{"formula": "SnSi2Ge3", "sg": "Imm2", "case": "-1% uniaxial strain along [001]", "xc": "HSE06@PBE", "calculated bandgap energy [eV]": 0.78}
{"formula": "SnSrHf2O6", "sg": "P4/mmm", "xc": "DFT (PBEsol)", "mh* (harmonic average over directions) [m_e]": 0.482}
{"formula": "Ni4GeSi3", "sg": "R3", "case": "+2.4% [1-100] uniaxial strain, lateral dimensions fixed", "xc": "DFT-LDA", "mean nearest-neighbour distance [Å]": 2.358, "d_min(Si–first shell) [Å]": 2.334, "longest Si–X distance (X = first-shell neighbor) [Å]": 2.834}
{"formula": "HfTiN2", "sg": "P4/mmm", "xc": "DFT (PBEsol)", "remark": "without LO-TO splitting", "top zone-centre optical mode [cm^-1]": 575}
{"formula": "Na2NbBiO6", "sg": "R3", "xc": "MACE-MPA-0 (machine-learned potential)", "elastic constant C44 [GPa]": 22.72, "Poisson's ratio (Hill)": 0.295, "polycrystalline longitudinal sound velocity [km s⁻¹]": 4.591, "S-wave velocity of the polycrystalline material [km s⁻¹]": 2.473, "Debye characteristic temperature from elastic data [K]": 339.3}
{"formula": "Ti2TaC2Si", "sg": "P6_3mc", "case": "+0.75% (0001) biaxial strain", "xc": "MACE-MPA-0 (machine-learned potential)", "E_strain [meV atom⁻¹]": 1.626, "mean in-plane stress σ∥ (positive = tensile) [GPa]": 2.811}
{"formula": "Sr3MgNb2O9", "sg": "P-3m1", "case": "+1% strain applied along the [11-20] axis", "xc": "SCAN", "calculated bandgap energy [eV]": 3.15}
{"formula": "Sc3InAlN5", "sg": "I4mm", "xc": "PET-MAD-S 1.6+D3(BJ) (machine-learned potential)", "V/N [A^3/atom]": 10.9}
{"formula": "MnFeI4", "case": "free-standing 2D crystal", "xc": "DFT (r2SCAN)", "remark": "not the ground state", "WF [eV]": 4.99}
{"formula": "BaHfO2F2", "sg": "R3m", "xc": "DFT (PBEsol)", "remark": "doubtful: it includes the strain energy of another functional's geometry", "E_f [eV per atom]": -3.47}
{"formula": "SnPSe3", "sg": "P2_1/c", "case": "-2% strain applied along the [100] axis", "xc": "DFT-LDA", "calculated bandgap energy [eV]": 0.98, "experiment": "unstrained SnPSe3 (P21/c): band gap = 1.73 eV (single crystal)"}
{"formula": "BaSr2Ti3O9", "sg": "P4/mmm", "xc": "DFT (PBE)", "E_f [eV per atom]": -3.13}
{"formula": "Sb2B3N5", "sg": "R3m", "case": "-2% strain applied along the [0001] axis", "xc": "DFT (PBEsol)", "V/N [A^3/atom]": 9.3}
{"formula": "MgZnO2", "sg": "P3m1", "case": "-1% biaxial strain in the (0001) plane", "xc": "LAK", "E_strain [meV atom⁻¹]": 1.806, "mean in-plane stress σ∥ (positive = tensile) [GPa]": -2.255}
{"formula": "cubic perovskite BaTiO3", "case": "-0.5% strain applied along the [110] axis", "xc": "rigid-ion Morse (force field)", "V/N [A^3/atom]": 12.8, "experiment": "unstrained BaTiO3 (Pm-3m): volume = 13.14 Å³/atom (298 K, diffraction)"}
{"formula": "CuHfN2", "sg": "P3m1", "case": "-3% strain applied along the [0001] axis", "xc": "DFT-LDA", "V/N [A^3/atom]": 11.0}
{"formula": "AlCNi3", "sg": "Pm-3m", "case": "+4.5% [110] uniaxial strain, lateral dimensions fixed", "xc": "DFT (PBEsol)", "mean nearest-neighbour distance [Å]": 2.038, "d_min(C–first shell) [Å]": 1.867, "longest C–X distance (X = first-shell neighbor) [Å]": 1.909}
{"formula": "La2Cl3I3", "sg": "Amm2", "case": "+0.75% strain applied along the [100] axis", "xc": "PBE+D3(BJ)", "remark": "without LO-TO splitting", "top zone-centre optical mode [cm^-1]": 213}
{"formula": "Fe6PtAu", "sg": "P4/mmm", "case": "+1.5% strain applied along the [110] axis", "xc": "DFT (PBEsol)", "mean density of states in a window of roughly ±0.2 eV centred on EF [states/eV per atom]": 1.005, "spin polarization near the Fermi level [%]": -61.60, "largest atomic spin magnetic moment [μ_B]": 2.662, "E_strain [meV atom⁻¹]": 1.528, "axial stress under uniaxial loading (tensile positive) [GPa]": 2.348}
{"formula": "Cs2Pb2Cl3Br3", "sg": "P-4m2", "case": "+1% (001) biaxial strain", "xc": "DFT (PBEsol)", "me* [m_e]": 0.23}
{"formula": "NbReS2Se2", "sg": "P-6m2", "case": "+3% biaxial strain in the (0001) plane, other dimensions held", "xc": "PBE+D3(BJ)", "calculated bandgap energy [eV]": 0.00}
{"formula": "OsRuAs4", "sg": "P2/m", "case": "+0.75% strain applied along the [001] axis", "xc": "PET-MAD-S 1.6 (machine-learned potential)", "E_strain [meV atom⁻¹]": 1.039, "axial stress under uniaxial loading (tensile positive) [GPa]": 2.550}
{"formula": "CuPt-ordered In2AsSb", "xc": "DFT (PBE)", "V/N [A^3/atom]": 33.5}
{"formula": "Tl3Cl2Br", "sg": "P-6m2", "xc": "DFT (PBE)", "remark": "without LO-TO splitting", "top zone-centre optical mode [cm^-1]": 152}
{"formula": "KCuTiN2", "sg": "P-4m2", "case": "+1% (001) biaxial strain", "xc": "DFT-LDA", "me* [m_e]": 0.48}
{"formula": "S", "sg": "P3_221", "xc": "DFT (r2SCAN)", "remark": "doubtful: it relaxed to a cell whose proportions differ from the given one's by over 8%", "calculated direct gap Eg,dir [eV]": 2.712}
{"formula": "InScO3", "sg": "C2/m", "xc": "DFT (PBEsol)", "me* [m_e]": 0.41}
{"formula": "Zr4CoNi3Si4", "sg": "Pm", "xc": "DFT (PBE)", "E_f [eV per atom]": -0.90}
{"formula": "Na3LiCl4", "sg": "P-43m", "xc": "DFT (PBE)", "remark": "doubtful", "mh* (harmonic average over directions) [m_e]": 2.355}
{"formula": "In5Sc3N8", "sg": "Cmm2", "xc": "DFT (PBE)", "calculated direct gap Eg,dir [eV]": 0.960}
{"formula": "Na2SbNbO6", "sg": "P4/mmm", "xc": "MACE-MPA-0 (machine-learned potential)", "E_f [eV per atom]": -2.11}
{"formula": "Cd5S3Se2", "sg": "R3m", "case": "+1.5% [0001] uniaxial strain, lateral dimensions fixed", "xc": "SCAN", "calculated direct gap Eg,dir [eV]": 0.990}